| crystal | space group | method | result | expt. |
|---|---|---|---|---|
| Cd2ZnSe3 | Imm2 | hybrid DFT (HSE06) | BTE-calculated a-axis lattice thermal conductivity κL at T = 300 K at the HSE06 level 6.84 W/(m K); HSE06 phonon thermal conductivity in the b direction at 300 K from Boltzmann transport theory 6.39 W/(m K); HSE06 κph(300 K) along the crystallographic c axis from the Peierls–Boltzmann equation 6.58 W/(m K); phonon mean-free-path at a normalised accumulated thermal conductivity of 0.5 at 300 K (Peierls–Boltzmann equation, HSE06) 165.9 nm; isotopically pure mean κL at 300 K (HSE06, BTE) 6.71 W/(m K); 4ph share of the total scattering rate of heat-carrying phonons at 300 K (HSE06 phonon BTE) 16.7 % | Cd2ZnSe3 (alloy, P63mc): thermal conductivity = 2.449 W/(m K) (295 K, photopyroelectric diffusivity and effusivity) |
| Mn3 Ni1 O12 Y4 | P-1 | DFT (r2SCAN) | cell volume per atom 11.0 Å³/atom | - |
| Al1 Re4 Ti5 | P4/m | DFT (r2SCAN) | formation energy from the elements -0.49 eV/atom | - |
| Cd1 Cu2 Pb1 S1 Te3 | Cm | r2SCAN+rVV10, harmonic | lowest zone-center optical phonon frequency from r2SCAN (imaginary modes shown as negative) 43 cm-1; frequency of the top phonon branch at Γ at the r2SCAN level, ignoring LO-TO splitting 275 cm-1; ω_min at cell-doubling q-points (r2SCAN, negative if imaginary) 24 cm-1; wavenumber of the largest imaginary mode at the r²SCAN level (written as negative, 0 if absent) 0 cm-1; ω_max (r2SCAN) 283 cm-1; average phonon frequency (r2SCAN) 123 cm-1 | - |